formula	symmetry	functional	result	experiment
half-Heusler TiPtSn	-	DFT-HSE06	calculated direct band gap 2.230 eV	-
V2MnSi	Fm-3m	DFT-PBEsol	lattice parameter a 5.770 Å; mass per unit volume 6.393 g cm⁻³; mean distance to the closest neighbouring atom 2.499 Å	-
CaZrAl8	C2/m	PET-OMat-S (machine-learned potential)	E_f -0.15 eV per atom	-
rhombohedral Sb	R-3m	revPBE+D3(BJ)	average volume per atom 28.9 Å³/atom	volume 29.99 Å³/atom (78 K, diffraction)